DFT results

When K2Ca2SbBi (space group P4mm) is calculated with CAM-B3LYP, the V/N is 39.8 A^3/atom.

We ran DFT (PBEsol) on ordered Cd0.25Hg0.5Zn0.25Te (space group R3m) and found that its V/N is 32.8 A^3/atom.

When Ti4VIn3 (space group I4/mmm) (+3% uniaxial strain along [100]) is calculated with SG4, the V/N is 17.7 A^3/atom.

When HfTiPd2Ge4 (space group P4mm) is calculated with HSE06 hybrid DFT, the V/N is 16.3 A^3/atom.

We ran r2SCAN+D3(BJ) on C5H5NSe3 (space group P-1) and found that its V/N is 13.4 A^3/atom.

When Co2Cu3Au3 (space group P2/m) is calculated with DFT (PBEsol), the V/N is 13.5 A^3/atom.

We ran SevenNet-l3i5 (machine-learned potential) on tetragonal Mg2TiO4 and found that its V/N is 11.0 A^3/atom.

We ran DFT (PBEsol) on ordered Al0.5Ga0.5N (space group R-3m) and found that its V/N is 8.9 A^3/atom.

When Ca2NiLi3Ga4 (space group P-4m2) is calculated with DFT (PBEsol), the V/N is 18.3 A^3/atom.

When Kr (space group Fm-3m) is calculated with HSE06+D3, the V/N is 54.5 A^3/atom.

We ran DFT (PBEsol) on Sc2S (space group P63mc) and found that its V/N is 19.9 A^3/atom.

In experiments on C14H8Se2 (Pbca) at ambient pressure, the volume is 11.95 Å³/atom (293 K, diffraction). We ran rVV10 on C14H8Se2 (space group Pbca) (at p = 1 GPa) and found that its V/N is 10.6 A^3/atom.

We ran rev-vdW-DF2 on Mg3Sn4GeO8 (space group Pm) (at p = 1.5 GPa) and found that its V/N is 15.6 A^3/atom.

We ran PET-MAD-S 1.6 (machine-learned potential) on ordered Mg0.4Zn0.6S0.2Se0.8 (space group R3m) (under biaxial strain of +1.5% in the (10-10) plane) and found that its V/N is 23.9 A^3/atom.

We ran PET-MAD-S 1.6 (machine-learned potential) on Al5P2As3 (space group I-4m2) (at 1 GPa) and found that its V/N is 21.6 A^3/atom.

As measured, C52H46O4 (P-1) at ambient pressure has a volume of 9.51 Å³/atom (100 K, diffraction). We ran PET-MAD-S 1.6+D3(BJ) (machine-learned potential) on C52H46O4 (space group P-1) (at p = 2 GPa) and found that its V/N is 8.2 A^3/atom.

We ran WC on wurtzite MgSe (-1.5% axial strain in the [11-20] direction) and found that its V/N is 26.6 A^3/atom.

Experimentally, SrNbO3 (Pnma) at ambient pressure has a volume of 13.07 Å³/atom (diffraction). We ran r2SCAN+rVV10+SOC on SrNbO3 (space group P63mc) (at p = 15 GPa) and found that its V/N is 12.5 A^3/atom.

When CrMn3Ni2 (space group Amm2) (at p = 8 GPa) is calculated with PET-OMAD-S (machine-learned potential), the V/N is 10.1 A^3/atom.

We ran DFT (PBEsol) on Ir8Ag (space group I4/mmm) and found that its V/N is 14.3 A^3/atom.

We ran r2SCAN meta-GGA on Hf2Nb2CN (space group P3m1) and found that its V/N is 14.8 A^3/atom.

We ran r2SCAN meta-GGA on Ag4Al3 (space group I4mm) (under biaxial strain of -1.2% in the (001) plane) and found that its V/N is 16.4 A^3/atom.

We ran r2SCAN meta-GGA on InMnVH6 (space group P312) (remark: doubtful: the cell isn't fully relaxed) and found that its V/N is 10.9 A^3/atom.

When Hg4Cu3 (space group I4/mmm) is calculated with PET-MAD-S 1.6 (machine-learned potential), the V/N is 17.7 A^3/atom.